TiMnO<sub>4</sub> [Pmn2<sub>1</sub>, #31] by PBEsol (remark: not the ground state) -> max. atomic spin moment m<sub>s</sub> 2.413 μ_B
MnNiAgAl [P4mm, #99] by LAK -> density of states within about 0.2 eV of the Fermi energy 0.550 states/eV per atom, average v<sub>F</sub> 3.984 10⁵ m/s, spin polarisation of the electronic states near the Fermi level -37.04 %, max. atomic spin moment m<sub>s</sub> 3.699 μ_B
silicon(IV) oxide [Cc, #9], -4.5% uniaxial strain along [100] by non-SCC DFTB (tight binding) (remark: doubtful) -> energy relative to the unstrained structure 4.489 meV/atom, tension-positive uniaxial stress -2.502 GPa
Mn<sub>2</sub>FePtZn<sub>4</sub> [Pmmm, #47] by PBEsol -> length of lattice vector a 2.704 angstrom, cell parameter along the b axis 5.309 angstrom, c 7.288 angstrom, D<sub>calc</sub> 9.879 g/cc, average nearest-neighbor distance 2.606 angstrom, shortest Pt–neighbor distance in the first coordination shell 2.654 angstrom
ordered Ge<sub>1.5</sub>Sn<sub>1.5</sub>N<sub>4</sub> [Imm2, #44] by PBE -> calculated direct band gap 0.242 eV
ordered InSe<sub>0.25</sub>S<sub>0.75</sub> [P1, #1] by PET-OMAD-S+D3(BJ) (machine-learned potential) (remark: without LO-TO splitting) -> maximum zone-center phonon frequency (no LO-TO splitting) 294 cm⁻¹
zinc blende cadmium(II) selenide [F-43m, #216] by r²SCAN -> VRH Poisson's ratio 0.368, longitudinal sound velocity v<sub>l</sub> (polycrystalline) 3.623 km/s, polycrystalline transverse sound velocity 1.657 km/s, θ<sub>D</sub> from elastic constants 181.1 K; vs expt.: CdSe (P63mc): Poisson's ratio = 0.38 (polycrystal, 295 K, from pulse-echo speeds of sound), longitudinal speed of sound = 3.68 km/s (polycrystal, 295 K, ultrasonic pulse-echo), transverse speed of sound = 1.54 km/s (300 K), Debye temperature = 181 K
In3GaSe4 [P3m1], -0.5% uniaxial strain along [0001] by PBE0@PBE -> calculated band gap 1.6 eV
SrAl<sub>2</sub>ZrO<sub>6</sub> [I-42m, #121] by mBJ -> m<sub>h</sub>* (harmonic average over directions) 1.152 mₑ
Al3B5Sb8 [P3m1] by PBE+D4 (remark: doubtful: it includes the strain energy of another functional's geometry) -> formation energy from the elements 0.5 eV per atom
copper(I) gallium oxide [R3m, #160], at 6 GPa by PBE -> V/N 12 Å^3/atom; vs expt.: CuGaO2 (R-3m) at ambient pressure: volume = 11.32 Å³/atom (diffraction)
TaNbB2 [Amm2] by r2SCAN+rVV10 -> density of states within about 0.2 eV of the Fermi energy 0.211 states/eV per atom
In3Al5N8 [P3m1], +4.5% uniaxial strain along [0001], other dimensions held by PBEsol -> calculated band gap 0.2 eV
ordered Hf<sub>0.5</sub>Zr<sub>0.5</sub>Si [Cmmm, #65], on the lattice of HfTiSi2 by PBEsol -> calculated band gap 0.0 eV
LiAgCl<sub>2</sub> [R-3m, #166], -3% uniaxial strain along [0001] by PBE -> V/N 20 Å^3/atom
w-BN [P63mc] by PBEsol -> calculated band gap 5.1 eV; vs expt.: BN (adamantine): band gap = 6.5 eV (300 K)
ordered Nb<sub>0.5</sub>Ta<sub>0.5</sub>Si [Pmm2, #25], -3% uniaxial strain along [001], other dimensions held by SCAN -> density of states within about 0.2 eV of the Fermi energy 0.352 states/eV per atom, average v<sub>F</sub> 7.528 10⁵ m/s
HgBa2Ca2Fe3O8 [P4/mmm] by PET-OMat-S (machine-learned potential) -> V/N 16 Å^3/atom
Au<sub>2</sub>CuIn<sub>3</sub>Sn<sub>6</sub> [P3m1, #156], +0.8% biaxial strain in the (0001) plane by PET-OMat-S (machine-learned potential) -> V/N 26 Å^3/atom
Ba<sub>2</sub>ZrSnO<sub>6</sub> [P4/mmm, #123] by rigid-ion Morse (force field) -> V/N 14 Å^3/atom
marcasite-type iron diselenide [Pnnm, #58], +1.2% uniaxial strain along [010] by LDA (remark: doubtful) -> V/N 16 Å^3/atom; vs expt.: unstrained FeSe2 (Pnnm): volume = 16.48 Å³/atom (50 K, diffraction)
ordered InAs<sub>0.25</sub>Sb<sub>0.75</sub> [Cmmm, #65] by r²SCAN -> density of states within about 0.2 eV of the Fermi energy 0.521 states/eV per atom
ordered TiSi<sub>0.625</sub>Ge<sub>0.375</sub> [Pm, #6] by PBEsol -> V/N 15 Å^3/atom
Sc<sub>2</sub>In<sub>2</sub>AlN<sub>5</sub> [C2/m, #12], +0.75% uniaxial strain along [010] by CHGNet 0.3.0 (machine-learned potential) -> V/N 12 Å^3/atom
SnSi3 [R-3m] by MACE-MPA-0 (machine-learned potential) -> C44 28.80 GPa, VRH Poisson's ratio 0.312, hardness (Vickers, empirical estimate) 4.625 GPa, longitudinal sound velocity v<sub>l</sub> (polycrystalline) 5.631 km/s, polycrystalline transverse sound velocity 2.943 km/s, θ<sub>D</sub> from elastic constants 340.6 K
ordered Mg<sub>0.5</sub>Zn<sub>0.5</sub> [Pm-3m, #221] by r²SCAN (remark: doubtful: it includes the strain energy of another functional's geometry) -> energy per atom referenced to the P63/mmc structure 16.21 meV/atom
SnPBr [P3m1, #156], at 1 GPa by rVV10 -> calculated direct band gap 0.953 eV
Cs<sub>2</sub>SnBr<sub>2</sub>I<sub>4</sub> [Imm2, #44], +1.6% uniaxial strain along [001] by PW91 -> calculated band gap 0.5 eV; vs expt.: Cs2SnBr2I4 (alloy, Fm-3m): band gap = 1.4 eV (film, from diffuse reflectance spectra)
KCoF3 [P4/mmm], +1.6% uniaxial strain along [110], other dimensions held by PBEsol -> max. atomic spin moment m<sub>s</sub> 2.525 μ_B, tension-positive uniaxial stress 2.010 GPa; vs expt.: unstrained KCoF3 (P4/mmm): ordered moment = 3.33 μB (powder, for Co, neutron diffraction)
wurtzite gallium monophosphide [P6<sub>3</sub>mc, #186] by BLYP -> θ<sub>D</sub> from elastic constants 420.3 K; vs expt.: GaP (F-43m): Debye temperature = 446 K (300 K)
W<sub>3</sub>Nb<sub>2</sub> [Fmmm, #69] by WC -> density of states within about 0.2 eV of the Fermi energy 0.541 states/eV per atom
ordered In<sub>0.5</sub>Al<sub>0.5</sub>P [P3m1, #156], on the lattice of InGaP2 by r²SCAN -> m<sub>h</sub>* (harmonic average over directions) 0.311 mₑ